- LaNiPdAs2 in I-4m2, #119, +1.5% biaxial strain in the (110) plane: rev-vdW-DF2 (remark: without LO-TO splitting) ω_max(Γ) 225 cm⁻¹
- CuSnF6 in P-1, #2, -1.5% uniaxial strain along [010]: CHGNet 0.3.0 (machine-learned potential) (remark: without LO-TO splitting) ω_max(Γ) 506 cm⁻¹
- HfZr2B6 in P6/mmm, #191: hybrid DFT (HSE06) (remark: without LO-TO splitting) ω_max(Γ) 814 cm⁻¹
- KBrF2 in P63/mmc, #194: DFT (r2SCAN) (remark: without LO-TO splitting) ω_max(Γ) 509 cm⁻¹
- Ga4SnBi2Se in I-42m, #121: DFT (LDA) (remark: without LO-TO splitting) ω_max(Γ) 219 cm⁻¹
- CaMg5P4 in P-3m1: DFT (r2SCAN) (remark: without LO-TO splitting) ω_max(Γ) 359 cm⁻¹
- Ba2LaSbO6 in Fm-3m, #225, on the lattice of Ba2HoSbO6: DFT-PBEsol (remark: without LO-TO splitting) ω_max(Γ) 831 cm⁻¹
- K4ZnSb2 in R-3m: PET-OMAD-S+D3(BJ) (machine-learned potential) (remark: without LO-TO splitting) ω_max(Γ) 295 cm⁻¹
- orthorhombic MgSiN2 in Pna21, +1.2% uniaxial strain along [100]: DFT (r2SCAN) (remark: without LO-TO splitting) ω_max(Γ) 966 cm⁻¹ [expt.: unstrained MgSiN2 (wurtzite-derived orthorhombic, Pna21): highest zone-centre phonon 1026 cm⁻¹ (powder, Raman)]
- YAlCO in P63mc, #186: DFT-PBEsol (remark: without LO-TO splitting) ω_max(Γ) 772 cm⁻¹
- β-PbO2 in P42/mnm, +1.2% biaxial strain in the (100) plane: vdW-DF3-opt1 (remark: without LO-TO splitting) ω_max(Γ) 597 cm⁻¹ [expt.: unstrained PbO2 (P42/mnm): highest zone-centre phonon 653 cm⁻¹ (Raman)]
- BaMg2O3 in Immm: DFT-PBEsol (remark: without LO-TO splitting) ω_max(Γ) 518 cm⁻¹
- zinc blende BP, -3% biaxial strain in the (110) plane: DFT-PBEsol (remark: without LO-TO splitting) ω_max(Γ) 872 cm⁻¹ [expt.: unstrained BP (zinc blende, F-43m): highest zone-centre phonon 794 cm⁻¹ (300 K, Raman scattering)]
- TlKHgTe in F-43m, #216: PET-OMat-S (machine-learned potential) (remark: without LO-TO splitting) ω_max(Γ) 103 cm⁻¹
- Pb2TiSiO6 in P4/mmm, #123: DFT-PBEsol (remark: without LO-TO splitting) ω_max(Γ) 715 cm⁻¹
- Ca2ZrFeO6 in Fm-3m, #225, on the lattice of Ba2ZrFeO6: DFT-PBEsol (remark: doubtful; without LO-TO splitting) ω_max(Γ) 745 cm⁻¹
- B31 NiSi, -1% uniaxial strain along [100]: SevenNet-l3i5 (machine-learned potential) (remark: without LO-TO splitting) ω_max(Γ) 358 cm⁻¹ [expt.: NiSi (Pnma): highest zone-centre phonon 398 cm⁻¹ (film, Raman scattering at room temperature)]
- Ta2V3Ni in R-3m, #166: DFT-PBEsol (remark: without LO-TO splitting) ω_max(Γ) 369 cm⁻¹
- YNiP2 in I-4m2, #119: DFT (r2SCAN) (remark: without LO-TO splitting) ω_max(Γ) 369 cm⁻¹
- KAuO2 in Cmcm, #63, -0.75% biaxial strain in the (001) plane: DFT-PBEsol (remark: without LO-TO splitting) ω_max(Γ) 607 cm⁻¹
- CdAlSbTe in R3m, #160: DFT (r2SCAN) (remark: without LO-TO splitting) ω_max(Γ) 301 cm⁻¹
- ordered In0.25Ga0.25Al0.5Sb0.5As0.5 in Cm, #8, +3.6% uniaxial strain along [010], other dimensions held: DFT (r2SCAN) (remark: without LO-TO splitting) ω_max(Γ) 328 cm⁻¹
- PdAg3Zn4 in P4/mmm, #123: DFT-PBEsol (remark: without LO-TO splitting) ω_max(Γ) 182 cm⁻¹
- LaYGaAl in Amm2, #38: MACE-MPA-0 (machine-learned potential) (remark: without LO-TO splitting) ω_max(Γ) 225 cm⁻¹